Crystal; Symmetry; System; lab value; Method; Remark; Result
Sc3ZrSn2; P-4m2; neutral Sc-on-Zr antisite, 24-atom cell, from the pure elements; -; TM; doubtful: it includes the strain energy of another functional's geometry; energy of formation -0.2 eV
Ba3IrC3N3; P63/m; -; -; r2SCAN+SOC; -; formation energy -0.8 eV atom⁻¹
Al₅P₂As₂Sb; No. 160; -; -; PBEsol; -; formation energy -0.4 eV atom⁻¹
Sr3Al3Ge2SbO14; P321; Sc substituting for Sr, 1 in 6; -; optB88-vdW; doubtful: it includes the strain energy of another functional's geometry; energy of substitution 1.0 eV
magnesium orthosilicate (Mg₂SiO₄); No. 36; molybdenum-on-silicon substitution, on 1 of 6 sublattice sites; -; mBEEF; -; cell spin magnetic moment 2 μ_B
Ti2Au2AlTl; P-4m2; -; -; PBEsol; -; bulk modulus K 122 GPa
sodium chloride (NaCl); No. 71; selenium-on-chlorine substitution, +0.75% (110) epitaxial strain, dopant fraction 1/16; -; PBEsol; -; "cell spin magnetic moment 0.998 μ_B; maximum local spin moment 0.481 μ_B"
AuAgC₄N₄; No. 13; -; -; MS0; -; "calculated widest band gap in the vicinity of the Fermi level 2.843 eV; calculated occupied-unoccupied gap 2.843 eV"
ScAuIn; No. 194; -; -; HSE06; doubtful: it includes the strain energy of another functional's geometry; formation energy -0.7 eV atom⁻¹
high-pressure hexagonal lithium carbonate; -; -; Li2CO3 (C2/c): optical gap 7.5 eV (roughly, between 7.1 and 7.6 eV by the onset's assumed shape, at 295 K, by reflection electron energy loss spectroscopy); r2SCAN; -; "calculated widest band gap in the vicinity of the Fermi level 4.460 eV; calculated occupied-unoccupied gap 4.460 eV"
Ti₃TaC₃; No. 63; -; -; HSE06; -; formation energy -0.9 eV atom⁻¹
Ag₂TcBr₆; -; atomically thin sheet; -; PBEsol; -; density of states N(E) averaged over approximately E_F ± 0.4 eV 0.830 states/eV per atom